[PET-OMat-S (machine-learned potential)] ordered MgS0.5Te0.375Se0.125 [No. 156]: C44 = 13.91 GPa
[SevenNet-l3i5 (machine-learned potential)] TiCo6Al6 [No. 191]: C44 = 58.24 GPa, Poisson's ratio (Hill) = 0.312, polycrystalline longitudinal elastic wave velocity vl = 6.777 km/s, transverse elastic wave velocity in the polycrystal = 3.545 km/s, θD from elastic constants = 505.4 K
[PBE] TlPbI3 [No. 221]: C44 = 1.90 GPa, Poisson's ratio (Hill) = 0.344
[PET-MAD-S 1.6 (machine-learned potential)] CdSnSeTe [No. 123]: C44 = 17.40 GPa, Poisson's ratio (Hill) = 0.282, polycrystalline longitudinal elastic wave velocity vl = 3.587 km/s, transverse elastic wave velocity in the polycrystal = 1.977 km/s, θD from elastic constants = 216.8 K
[MACE-MPA-0 (machine-learned potential)] MoCrN [P4/nmm]: C44 = 65.81 GPa, Poisson's ratio (Hill) = 0.351, polycrystalline longitudinal elastic wave velocity vl = 6.869 km/s, transverse elastic wave velocity in the polycrystal = 3.293 km/s, θD from elastic constants = 498.2 K
[PET-MAD-S 1.6 (machine-learned potential)] Hf2Ti2CN3 [No. 166]: C44 = 188.4 GPa, Poisson's ratio (Hill) = 0.220, polycrystalline longitudinal elastic wave velocity vl = 6.879 km/s, transverse elastic wave velocity in the polycrystal = 4.120 km/s, θD from elastic constants = 613.6 K
[SevenNet-l3i5 (machine-learned potential)] Au2AgGa [P-6m2] (remark: doubtful: it relaxed to a cell whose proportions differ from the given one's by over 8%): C44 = 21.69 GPa, Poisson's ratio (Hill) = 0.442, polycrystalline longitudinal elastic wave velocity vl = 2.901 km/s, transverse elastic wave velocity in the polycrystal = 0.937 km/s, θD from elastic constants = 121.0 K
[SevenNet-0 (machine-learned potential)] TaCo2Al [No. 123]: C44 = 40.35 GPa, Poisson's ratio (Hill) = 0.407, polycrystalline longitudinal elastic wave velocity vl = 4.761 km/s, transverse elastic wave velocity in the polycrystal = 1.883 km/s, θD from elastic constants = 270.0 K
[PET-OMat-S (machine-learned potential)] HfMoCN [No. 156]: C44 = 137.8 GPa, Poisson's ratio (Hill) = 0.243, polycrystalline longitudinal elastic wave velocity vl = 6.863 km/s, transverse elastic wave velocity in the polycrystal = 4.000 km/s, θD from elastic constants = 590.2 K
[SevenNet-l3i5+D3(BJ) (machine-learned potential)] Zn3AlGaO6 [No. 160]: C44 = 43.49 GPa
[PET-OMAD-S (machine-learned potential)] SiC3 [P-4m2]: C44 = 283.1 GPa, Poisson's ratio (Hill) = 0.154, HV (empirical estimate) = 36.87 GPa, polycrystalline longitudinal elastic wave velocity vl = 13.33 km/s, transverse elastic wave velocity in the polycrystal = 8.526 km/s, θD from elastic constants = 1399 K
[SevenNet-l3i5 (machine-learned potential)] SrZrI2 [P-3m1]: C44 = 29.29 GPa, Poisson's ratio (Hill) = 0.268, polycrystalline longitudinal elastic wave velocity vl = 3.500 km/s, transverse elastic wave velocity in the polycrystal = 1.970 km/s, θD from elastic constants = 210.0 K
[SevenNet-l3i5 (machine-learned potential)] Sn3Si2C [No. 119]: C44 = 33.42 GPa, Poisson's ratio (Hill) = 0.326, HV (empirical estimate) = 3.777 GPa, polycrystalline longitudinal elastic wave velocity vl = 4.388 km/s, transverse elastic wave velocity in the polycrystal = 2.231 km/s, θD from elastic constants = 260.4 K
[MACE-MPA-0 (machine-learned potential)] MgCdHg8Se10 [P3m1]: C44 = 11.48 GPa, Poisson's ratio (Hill) = 0.354, polycrystalline longitudinal elastic wave velocity vl = 2.878 km/s, transverse elastic wave velocity in the polycrystal = 1.369 km/s, θD from elastic constants = 146.6 K
[MACE-MPA-0 (machine-learned potential)] Fe3CoMnNi [No. 99]: C44 = 115.6 GPa, Poisson's ratio (Hill) = 0.288, polycrystalline longitudinal elastic wave velocity vl = 5.352 km/s, transverse elastic wave velocity in the polycrystal = 2.920 km/s, θD from elastic constants = 431.7 K
[SevenNet-0 (machine-learned potential)] TiNbCr2C2 [No. 99]: C44 = 64.78 GPa
[PBE] rock-salt ZnTe [Fm-3m]: C44 = 16.35 GPa, Poisson's ratio (Hill) = 0.337, polycrystalline longitudinal elastic wave velocity vl = 3.522 km/s, transverse elastic wave velocity in the polycrystal = 1.746 km/s, θD from elastic constants = 202.5 K; vs experiment: ZnTe (F-43m): Poisson's ratio = 0.3 (isotropic average of measured elastic constants), longitudinal speed of sound = 3.8 km/s (298 K), Debye temperature = 225.3 K (from elastic constants, ultrasonic elastic constants at low temperature)
[SevenNet-0 (machine-learned potential)] Hf2Si2PI [No. 99] (remark: doubtful: it relaxed to a cell whose proportions differ from the given one's by over 8%): C44 = 21.31 GPa
[PET-OMat-S (machine-learned potential)] AgCuAl3 [P3m1]: C44 = 20.85 GPa, Poisson's ratio (Hill) = 0.391, polycrystalline longitudinal elastic wave velocity vl = 4.785 km/s, transverse elastic wave velocity in the polycrystal = 2.024 km/s, θD from elastic constants = 267.3 K
[PET-OMat-S (machine-learned potential)] Hf2Zr2CN3 [No. 160]: C44 = 160.2 GPa
[PBE] CuAl2 [No. 139]: C44 = -2.29 GPa
[MACE-MPA-0 (machine-learned potential)] Ta3Mo2CrN6 [No. 156]: C44 = 136.3 GPa
[MACE-MPA-0 (machine-learned potential)] NbZr2O6 [No. 164]: C44 = 148.6 GPa, Poisson's ratio (Hill) = 0.344, polycrystalline longitudinal elastic wave velocity vl = 7.689 km/s, transverse elastic wave velocity in the polycrystal = 3.749 km/s, θD from elastic constants = 561.8 K
[PBEsol] SnZrO3 [No. 221]: C44 = 57.77 GPa, Poisson's ratio (Hill) = 0.303, polycrystalline longitudinal elastic wave velocity vl = 6.708 km/s, transverse elastic wave velocity in the polycrystal = 3.563 km/s, θD from elastic constants = 491.1 K